YCuOS [R-3m] by HSE06 hybrid DFT -> formation energy -2.23 eV/atom
tetragonal Al3BN2P2 [P-4m2] by MACE-MPA-0 (machine-learned potential) (remark: without LO-TO splitting) -> ω_max(Γ) 621 cm-1
Ru2Pt [I4/mmm] by DFT (PBEsol) -> density of states N(E) averaged over approximately EF ± 0.2 eV 0.877 states/eV per atom, mean Fermi velocity ⟨vF⟩ 5.440 10⁵ m/s, directionally averaged bare plasma frequency 7.731 eV, ab-plane unscreened plasma frequency 8.486 eV, Drude ħω_p (c-axis component) 5.940 eV, product of resistivity and electron mean free path, averaged over directions 5.346 10⁻¹⁶ Ω m²
rhombohedral Mg5Ag [R32], same cell size and shape as Mg5In by HISS -> calculated electronic band gap 0.00 eV
tetragonal LaScPt2Zn [I-4m2] by WC -> density of states N(E) averaged over approximately EF ± 0.2 eV 0.721 states/eV per atom
CsNa2LaBr6 [R3] by LDA+SOC -> calculated electronic band gap 3.43 eV
cubic Rb2LiAsF6 [Fm-3m] by r2SCAN meta-GGA (remark: doubtful: two programs disagree under PBEsol) -> lowest optical-branch frequency at the BZ center (negative for an imaginary mode) -137.3 cm-1
hexagonal K2SeS [P6_3mc], (0001) in-plane biaxial strain of +4.5% by r2SCAN+D3(BJ)-ATM -> strain energy 18.20 meV atom⁻¹, average in-plane stress (σxx + σyy)/2 (tensile > 0) 1.943 GPa
6H-SiC by DD-RSH-CAM -> calculated electronic band gap 3.13 eV; vs expt.: band gap = 3.0 eV (6H, UV-Vis-NIR transmission)
rhombohedral Sc2InAl2N5 [R3m] by HSE06 hybrid DFT (remark: without LO-TO splitting) -> ω_max(Γ) 746 cm-1
CsNaZnO2 [C2/c] by r2SCAN meta-GGA -> average volume per atom 16.5 A^3/atom
monoclinic KLa2RuO6 [C2/m] by r2SCAN meta-GGA (remark: not the ground state; without LO-TO splitting) -> ω_max(Γ) 687 cm-1
MoTeS4 [P2/m] by HSEsol -> calculated electronic band gap 0.00 eV
Ba4PoTe3 [Pm-3m] by r2SCAN+D4 -> calculated electronic band gap 1.92 eV
2Ha-TaSe2, uniaxial [1-100] strain of -1.6% by TM -> density of states N(E) averaged over approximately EF ± 0.2 eV 0.795 states/eV per atom
trigonal ScTlSnBr6 [P312], uniaxial ε_[1-100] = +1.5%, ε⊥ = 0 by r2SCAN meta-GGA -> average electronic part of the relative permittivity 4.085, zero-frequency electronic refractive index (directional average) 2.021
tetragonal MoPt3 [P4/mmm] by DFT-LDA -> density of states N(E) averaged over approximately EF ± 0.2 eV 0.682 states/eV per atom, mean Fermi velocity ⟨vF⟩ 5.980 10⁵ m/s
AgSb2 [P-3m1] by PBEsol+D3 -> density of states N(E) averaged over approximately EF ± 0.2 eV 0.457 states/eV per atom
monoclinic Mg2Cd2Zn2Te5S [C2] by r2SCAN meta-GGA -> lowest optical-branch frequency at the BZ center (negative for an imaginary mode) 38.13 cm-1, average electronic part of the relative permittivity 6.466, zero-frequency electronic refractive index (directional average) 2.543
trigonal Zr3SSeTe4 [P3m1], (0001) in-plane biaxial strain of +1% by r2SCAN+rVV10 (remark: without LO-TO splitting) -> ω_max(Γ) 277 cm-1
rhombohedral In3Ga5P2As6 [R3m], under +3.6% shear between [1-100] and [0001] by GW (G0W0 from r2SCAN) -> calculated minimum vertical band gap 0.760 eV
tetragonal BeS [P4_2/mnm] by PBEsol on HSE06 bands+SOC -> direction-averaged μe at 300 K 393.8 cm²/(V s), basal-plane electron mobility at 300 K 415.3 cm²/(V s), μe,∥c (300 K) 350.6 cm²/(V s), μp at 300 K (isotropic average) 110.1 cm²/(V s), hole mobility within the (001) plane at 300 K 125.0 cm²/(V s), c-axis hole mobility at 300 K 80.16 cm²/(V s)
TiPt2S3Se3 [P3m1] by r2SCAN+D3(BJ) (remark: without LO-TO splitting) -> ω_max(Γ) 339 cm-1
cubic Au7Si [Fm-3m] by r2SCAN meta-GGA -> density of states N(E) averaged over approximately EF ± 0.2 eV 0.264 states/eV per atom
chalcopyrite CuGaSe2 [I-42d] by B3LYP -> calculated electronic band gap 1.59 eV; vs expt.: band gap = 1.68 eV (chalcopyrite, 300 K)
cubic Sc6Ga2N [Fm-3m], (001) in-plane biaxial strain of +0.5% by SCAN -> density of states N(E) averaged over approximately EF ± 0.2 eV 0.904 states/eV per atom
MgCdSi2P4 [I-4], +1.2% biaxial strain in the (001) plane by HSE06 hybrid DFT -> cell length a 5.767 angstrom, lattice parameter c 10.19 angstrom, D_calc 3.105 g cm⁻³, average nearest-neighbor distance 2.334 angstrom, d_min(P–first shell) 2.255 angstrom, largest P–ligand distance in the first coordination shell 2.590 angstrom
tetragonal InScCu2O2Te2 [P4mm], pressurized to 15 GPa by LAK -> density of states N(E) averaged over approximately EF ± 0.2 eV 0.190 states/eV per atom
tetragonal BaScPt2Zn [I-4m2] by SevenNet-0 (machine-learned potential) -> modulus of rigidity (Hill average) 20.12 GPa, Young's modulus E in the Hill approximation 54.83 GPa, elastic constant C11 87.83 GPa, elastic constant C12 52.92 GPa, elastic constant C13 57.48 GPa, elastic constant C33 86.85 GPa
tetragonal Fe3Co4Ge [P4/mmm] by HSE06 hybrid DFT -> aggregate shear-wave velocity VS 3.618 km s⁻¹, ΘD (elastic) 525.5 K
Ta2Nb4Mo3W3 [Cm] by DFT (PBEsol) -> average volume per atom 16.4 A^3/atom
rhombohedral Pd3InSnSe2 [R-3m] by r2SCAN meta-GGA -> formation energy -0.45 eV/atom